Calculated properties

crystal & space group & case & method & remark & result & experimental value \\
\hline
ordered W₀.₅Mo₀.₅O₃ & - & ultrathin sheet & PBEsol & doubtful & electron affinity 7.04 eV & - \\
Sr2RhCdN & P4/mmm & - & WC & - & formation energy -0.64 eV per atom & - \\
cubic Sc₃S₄ & I-43d, #220 & - & MACE-MPA-0 (machine-learned potential) & - & volume 17.9 Å³ per atom & - \\
LaYNi4Ga2 & P-6m2 & +2.4% biaxial strain in the (0001) plane & SevenNet-0 (machine-learned potential) & - & energy relative to the unstrained cell 7.960 meV/atom; mean in-plane stress, positive in tension 2.981 GPa & - \\
NaLi3O4 & P-1 & P-1 order with 44% unlike pairs & HSE06 & doubtful: the cells may differ in a second way, such as a distortion that only some of them made, so their differences needn't come from the stated change & computed band gap 4.61 eV & - \\
monoclinic Cr₂MoMnO₈ & Cm, #8 & - & PBEsol & - & density of states within about 0.4 eV of the Fermi level 0.456 states/eV per atom; spin polarisation near the Fermi level -0.55 %; largest spin moment on one atom 2.383 μB & - \\
trigonal SrGe₂Te₃ & P-3m1, #164 & - & r2SCAN & - & computed smallest direct gap 1.264 eV & - \\
orthorhombic YSc₂Ge₄ & Immm, #71 & - & HSE06 & - & volume 19.9 Å³ per atom & - \\
monoclinic MnRh₂SeO₈ & P2/m, #10 & - & r2SCAN & - & mean distance from the Se site to its 6 nearest neighbours 1.932 Å & - \\
In5P2Bi2Sb & C2 & +1.5% biaxial strain in the (001) plane, other dimensions held & r2SCAN & - & mean distance to the nearest neighbour 2.692 Å; shortest distance from Sb to its first shell of neighbours 2.854 Å; longest distance from Sb to its first shell of neighbours 2.878 Å & - \\
NaBrF2 & R-3m & -2.4% biaxial strain in the (0001) plane & DD-RSH-CAM & - & computed smallest direct gap 5.812 eV; median energy of the optical transitions 14.54 eV & - \\
monoclinic LaTlInAsSe₄ & P2/m, #10 & - & PET-MAD-S 1.6 (machine-learned potential) & without LO-TO splitting & highest zone-center phonon 169 cm⁻¹ & - \\
wadsleyite (Mg2SiO4) & Imma & +3.6% biaxial strain in the (001) plane, other dimensions held & HSE06 & - & computed smallest direct gap 6.102 eV & unstrained Mg2SiO4 (forsterite, Pnma): band gap = 8.8 eV \\
rhombohedral SrNiBr₆ & R-3, #148 & - & PBEsol & - & shear modulus (Hill average) 5.09 GPa; Young's modulus (Hill average) 14.45 GPa; elastic constant C11 41.40 GPa; elastic constant C12 24.74 GPa; elastic constant C13 23.19 GPa & - \\
triclinic C₁₈H₂₂N₂O₄ & P-1, #2 & - & HSE06+D3 & - & volume 8.7 Å³ per atom & volume = 9.14 Å³/atom (293 K, diffraction) \\
orthorhombic CH₃Cl & Cmc2₁, #36 & at 1.5 GPa & HSE06+D3 & - & lattice constant a 6.081 Å; lattice constant b 4.854 Å; lattice constant c 7.274 Å; density 1.562 g/cm³; mean distance to the nearest neighbour 1.222 Å; shortest distance from C to its first shell of neighbours 1.084 Å & - \\
orthorhombic BaSr₃Zr₄O₁₂ & Amm2, #38 & - & r2SCAN & doubtful & hole mass (harmonic mean over directions) 1.987 m_e & - \\
Mg3Hg5S8 & R3m & at 2 GPa & r2SCAN & - & electron effective mass 0.11 electron masses & - \\
monoclinic BaAsTe₂F & C2/m, #12 & on the lattice of BaSbTe2F & HSE06+D3(BJ) & - & computed band gap 0.47 eV & - \\
WCo2Ni & I-4m2 & - & EAM (force field) & - & volume 12.1 Å³ per atom & - \\
tetragonal Mn₂Fe₃Pt₅ & P4/mmm, #123 & - & r2SCAN & not the ground state & volume 14.3 Å³ per atom & - \\
monoclinic InAlPAs & Cm, #8 & - & vdW-DF2 & doubtful: it includes the strain energy of another functional's geometry & formation energy -0.43 eV per atom & - \\
orthorhombic La₂TiGeO₇ & Cmc2₁, #36 & - & MACE-MPA-0 (machine-learned potential) & - & formation energy -3.09 eV per atom & - \\
monoclinic IrSbP & P2₁/c, #14 & - & HSE06 & - & electron effective mass 1.21 electron masses & - \\
Hg3Be2S5 & R3m & -1% uniaxial strain along [0001] & HSE06 & - & computed smallest direct gap 1.122 eV & - \\
tetragonal MgLi₂GeS₄ & I-42m, #121 & - & HSE06 & doubtful & hole mass (harmonic mean over directions) 1.474 m_e & - \\
cubic Fe₈Co₄SnGe₃ & P-43m, #215 & - & SevenNet-l3i5 (machine-learned potential) & - & formation energy -0.13 eV per atom & - \\
cubic CrFe₃Te₄ & P-43m, #215 & - & LDA & - & density of states within about 0.2 eV of the Fermi level 1.506 states/eV per atom; spin polarisation near the Fermi level -42.43 %; largest spin moment on one atom 2.446 μB & - \\
triclinic Co₂NiIr₂Al₅ & P-1, #2 & - & HSE06 & doubtful: it includes the strain energy of another functional's geometry & formation energy -0.77 eV per atom & - \\
tetragonal VHfS₄ & I-4, #82 & spins alternating (101) planes & r2SCAN & - & computed band gap 0.23 eV & - \\
monoclinic ZnInGeAs₃ & Cm, #8 & +3% biaxial strain in the (001) plane & r2SCAN & - & density of states within about 0.2 eV of the Fermi level 0.026 states/eV per atom; energy relative to the unstrained cell 14.84 meV/atom; mean in-plane stress, positive in tension 3.144 GPa & - \\
ramsdellite TiO2 & Pnma & +3% uniaxial strain along [010] & r2SCAN & - & hole mass (harmonic mean over directions) 1.618 m_e; energy relative to the unstrained cell 10.60 meV/atom; uniaxial stress, positive in tension 9.770 GPa & unstrained TiO2 (anatase, I41/amd): hole mass = 0.8 m_e \\